With PET-OMat-S (machine-learned potential), we obtain for tetragonal Mg2SnSiN4 (I-4) a volume per atom of 13 Å³/atom.

In experiments on unstrained Ta2O5 (Pmmm), the volume is 12.73 Å³/atom (diffraction). Calculations on Ta2O5 (Cmmm) (-0.5% biaxial strain in the (100) plane) with r²SCAN yield a volume per atom of 14 Å³/atom.

Calculations on rhombohedral MgZnO2 (R3m) (under biaxial strain of -1.2% in the (0001) plane) with PBEsol+D3(BJ) yield a volume per atom of 11 Å³/atom.

With MACE-MPA-0 (machine-learned potential), we obtain for monoclinic LaY3Si6N8O6 (Cm) a volume per atom of 12 Å³/atom.

Calculations on orthorhombic AgCuNiSn (Pmm2) (uniaxially strained by +1.5% along [001]) with GGA-PBE yield a volume per atom of 16 Å³/atom.

When NaCl (Fm-3m) is measured, the volume is 22.43 Å³/atom (298 K, diffraction). With PBE+D3(BJ), we obtain for B1 common salt a volume per atom of 22 Å³/atom.

In the lab, La2NiO4 (I4/mmm) shows a volume of 13.52 Å³/atom (diffraction). Calculations on tetragonal La2NiO4 (I4/mmm) with PET-OMat-S (machine-learned potential) yield a volume per atom of 14 Å³/atom.

Calculations on Si2CGe (P-6m2) (at 2 GPa) with rev-vdW-DF2 yield a volume per atom of 19 Å³/atom.

Calculations on monoclinic HfZrTi2Si4 (Pm) (under biaxial strain of +3% in the (010) plane) with GGA-PBEsol yield a volume per atom of 16 Å³/atom.

When BiSBr (Pnma) is measured, the volume is 26.00 Å³/atom (diffraction). With PBE+D3(BJ), we obtain for demicheleite-(Br) (BiSBr) (Pnma) a volume per atom of 27 Å³/atom.

With revPBE+D3(BJ), we obtain for tetragonal Mg3SSe2 (I-4m2) a volume per atom of 25 Å³/atom.

As measured, Sb2O3 (Fd-3m) has a volume of 17.17 Å³/atom (diffraction). Calculations on trigonal antimony sesquioxide (P-3m1) with PW91 yield a volume per atom of 15 Å³/atom.

With rigid-ion Morse (force field), we obtain for tetragonal Ca2CuFeO4 (P4/mmm) (remark: doubtful: it relaxed to a cell whose proportions differ from the given one's by over 8%) a volume per atom of 11 Å³/atom.

With rVV10, we obtain for orthorhombic GaB3N2P2 (Pmm2) a volume per atom of 14 Å³/atom.

Calculations on InSc3N4 (Pmm2) (+2% biaxial strain in the (001) plane) with GGA-PBE yield a volume per atom of 14 Å³/atom.

Calculations on tetragonal Hf3SnS8 (I-42m) with GGA-PBEsol yield a volume per atom of 20 Å³/atom.